Simulation summary

GGA-PBEsol gives Mg4Zn4SeTe7 (Pmm2) (remark: doubtful) an ε(0) of 9.7.

GGA-PBEsol predicts that Zn$_6$GeO$_8$ (Fm-3m) (remark: doubtful) has an ε(0) of 17.6.

GGA-PBEsol gives Na$_2$YScSe$_4$ (sodium yttrium scandium selenide) (P2/m) an ε(0) of 16.2.

GGA-PBEsol gives Ca$_2$V$_2$O$_7$ (calcium vanadium oxide) (C2/m) an ε(0) of 9.6.

GGA-PBEsol predicts that Fr$_2$Se (francium selenide) (Fm-3m) has an ε(0) of 7.1.

GGA-PBEsol predicts that SrCa$_5$HfO$_8$ (strontium calcium hafnium oxide) (Immm) has an ε(0) of 14.2.

GGA-PBEsol predicts that monoclinic KO$_3$Cl has an ε(0) of 5.1. In experiments on it, the static permittivity is 5.1 (295 K, dielectric measurement at 2 MHz).

GGA-PBEsol predicts that Rb$_2$KTa$_3$O$_9$ (rubidium potassium tantalum oxide) (P3m1) has an ε(0) of 214.0.

GGA-PBEsol gives CdSnCl6 (R-3) an ε(0) of 11.5.

r2SCAN+D4 predicts that CsAuZnSe$_2$ (cesium gold zinc selenide) (Cmme) has an ε(0) of 9.3.

GGA-PBEsol predicts that In2AlPAs2 (I-4m2) (remark: doubtful) has an ε(0) of 15.3.

GGA-PBEsol gives Ge$_4$SnSiN$_8$ (R3m) an ε(0) of 16.7.